{"formula": "Mg3(PO4)2", "sg": "P21/c", "xc": "DFT (r2SCAN)", "atomic volume [Å³ per atom]": 11}
{"formula": "BaTm2Se4", "sg": "Pnma", "xc": "r2SCAN+rVV10", "atomic volume [Å³ per atom]": 28, "measured": "volume = 27.75 Å³/atom (110 K, diffraction)"}
{"formula": "BaTb2O4", "sg": "P2_1/m", "case": "spin polarisation off", "xc": "DFT (r2SCAN)", "atomic volume [Å³ per atom]": 16}
{"formula": "ScSb5O14", "sg": "P2_1", "xc": "DFT (r2SCAN)", "atomic volume [Å³ per atom]": 12}
{"formula": "ZrNi4P2", "sg": "P4_2/mnm", "xc": "DFT (r2SCAN)", "atomic volume [Å³ per atom]": 12}
{"formula": "TlBiTe2", "sg": "R-3m", "xc": "r2SCAN+rVV10", "atomic volume [Å³ per atom]": 35}
{"formula": "Y2AlCr2F15", "sg": "R-3c", "xc": "DFT (r2SCAN)", "atomic volume [Å³ per atom]": 14}
{"formula": "K9Hg5TlTe5", "sg": "I-4", "xc": "r2SCAN+rVV10", "atomic volume [Å³ per atom]": 34}
{"formula": "PbNbF6", "sg": "R-3m", "xc": "DFT (r2SCAN)", "atomic volume [Å³ per atom]": 22}
{"formula": "Sr2TeSe", "sg": "R-3m", "xc": "r2SCAN+rVV10", "atomic volume [Å³ per atom]": 34}
{"formula": "ScRu2B2", "sg": "Fddd", "xc": "DFT (r2SCAN)", "atomic volume [Å³ per atom]": 13}
{"formula": "Sr3ZnGaAsO4", "sg": "P4/nmm", "xc": "DFT (r2SCAN)", "atomic volume [Å³ per atom]": 16}
{"formula": "CaAlSnN3", "sg": "Pmc2_1", "xc": "hybrid DFT (HSE06)", "atomic volume [Å³ per atom]": 14}
{"formula": "Sr23Si8XeO40", "sg": "P4", "xc": "DFT (r2SCAN)", "atomic volume [Å³ per atom]": 14}
{"formula": "Sc2Se2S", "sg": "Fddd", "xc": "r2SCAN+rVV10", "atomic volume [Å³ per atom]": 23}
{"formula": "CsOsO4", "sg": "Pbcn", "xc": "r2SCAN+rVV10", "atomic volume [Å³ per atom]": 21}
{"formula": "Ni4Ga2Ge5", "sg": "R-3m", "xc": "DFT (r2SCAN)", "atomic volume [Å³ per atom]": 15}
{"formula": "Hf2Pb2B", "sg": "P-3m1", "xc": "DFT (r2SCAN)", "atomic volume [Å³ per atom]": 23}
{"formula": "LiPb3SiSe4Cl3", "sg": "P63", "xc": "hybrid DFT (HSE06)", "atomic volume [Å³ per atom]": 28}
{"formula": "Ba4Sb6O19", "sg": "I23", "xc": "DFT (r2SCAN)", "atomic volume [Å³ per atom]": 15}
{"formula": "NbW2Au", "sg": "P4/nmm", "xc": "DFT (r2SCAN)", "atomic volume [Å³ per atom]": 17}
{"formula": "CsRb5Mg5Br2Cl14", "sg": "I4mm", "case": "spin polarisation off", "xc": "r2SCAN+rVV10", "atomic volume [Å³ per atom]": 26}
{"formula": "PbBi3Te6", "sg": "R-3m", "xc": "r2SCAN+rVV10", "atomic volume [Å³ per atom]": 34}
{"formula": "In2BP3O12", "sg": "P63/m", "xc": "DFT (r2SCAN)", "atomic volume [Å³ per atom]": 13, "measured": "volume = 12.42 Å³/atom (293 K, diffraction)"}
{"formula": "alpha-Ga2O3", "xc": "r2SCAN+rVV10", "atomic volume [Å³ per atom]": 10, "measured": "Ga2O3 (C2/m): volume = 10.44 Å³/atom (273 K, diffraction)"}
{"formula": "Pd4Pt4Sn", "sg": "I4/mmm", "xc": "DFT (r2SCAN)", "atomic volume [Å³ per atom]": 15}
{"formula": "Ra4RuO6", "sg": "I4/mmm", "xc": "DFT (r2SCAN)", "atomic volume [Å³ per atom]": 19}
{"formula": "CsTbMnS3", "sg": "Cmcm", "xc": "r2SCAN+rVV10", "atomic volume [Å³ per atom]": 27}
{"formula": "YHfSb", "sg": "I4/mmm", "xc": "DFT (r2SCAN)", "atomic volume [Å³ per atom]": 25}
{"formula": "Hg35CdO35(O3)", "sg": "P1", "xc": "hybrid DFT (HSE06)", "atomic volume [Å³ per atom]": 18}
{"formula": "La4NiAl", "sg": "F-43m", "xc": "DFT (r2SCAN)", "atomic volume [Å³ per atom]": 29}
{"formula": "Na2Ta6C7", "sg": "R-3m", "xc": "DFT (r2SCAN)", "atomic volume [Å³ per atom]": 13}